First-principles data

| crystal | symmetry | functional | remark | top optical phonon [cm-1] | experiment |
|---|---|---|---|---|---|
| CuSeCN | P63mc | DFT-r2SCAN | without LO-TO splitting | 2191 | - |
| bismuth tin sulfide (Bi2SnS4) | R-3m | r2SCAN+rVV10 | without LO-TO splitting | 264 | - |
| Hg2P2Se6 | P-1 | r2SCAN+rVV10 | without LO-TO splitting | 466 | - |
| SbAsO3 | P21 | r2SCAN+rVV10 | without LO-TO splitting | 780 | - |
| STe | P3221 | r2SCAN+D4 | without LO-TO splitting | 303 | - |
| thallium hafnium selenide (Tl2HfSe3) | C2/m | r2SCAN+rVV10 | without LO-TO splitting | 195 | - |
| LiTaO3 | R-3c | DFT-HSE06 | without LO-TO splitting | 931 | - |
| ZnGa2SiP4 | I-42m | r2SCAN+rVV10 | without LO-TO splitting | 478 | - |
| B6CaHg2O12 | C2 | DFT-HSE06 | without LO-TO splitting | 1600 | - |
| chalcopyrite ZnSnP2 | I-42d | DFT-r2SCAN | without LO-TO splitting | 356 | - |
| B2BeO6Th | C2/c | DFT-r2SCAN | without LO-TO splitting | 1380 | - |
| NbPO5 | P2/m | DFT-r2SCAN | without LO-TO splitting | 1272 | - |
| LiO5SiU | Cc | PBEsol+U | without LO-TO splitting | 967 | - |
| Bi2ClCsF6 | Imm2 | r2SCAN+rVV10 | without LO-TO splitting | 452 | - |
| IrKO8S2 | C2/m | DFT-r2SCAN | without LO-TO splitting | 1287 | - |
| cadmium iridium telluride (CdIr2Te4) | Fd-3m | r2SCAN+rVV10 | without LO-TO splitting | 201 | - |
| Ac3BrO4 | Cm | DFT-r2SCAN | without LO-TO splitting | 450 | - |
| CsTl(IO3)2 | R3m | DFT-r2SCAN | without LO-TO splitting | 792 | - |
| sodium aluminum fluoride (Na3AlF6) | Fm-3m | r2SCAN+rVV10 | without LO-TO splitting | 646 | Na3AlF6 (P21/c): highest zone-centre phonon 608 cm⁻¹ (powder, 295 K, ATR infrared) |
| TlBiSe2 | R-3m | DFT-r2SCAN | without LO-TO splitting | 148 | - |
| HLi2O4P | Pmn21 | DFT-r2SCAN | without LO-TO splitting | 3492 | - |
| Rb2CuScBr6 | Fm-3m | DFT-r2SCAN | without LO-TO splitting | 229 | - |
| thenardite-type Cd2O4Si | - | DFT-r2SCAN | without LO-TO splitting | 936 | - |
| NNaO3 | Ama2 | DFT-r2SCAN | without LO-TO splitting | 1495 | NNaO3 (R-3c): highest zone-centre phonon 1384 cm⁻¹ (powder, film, micro-Raman) |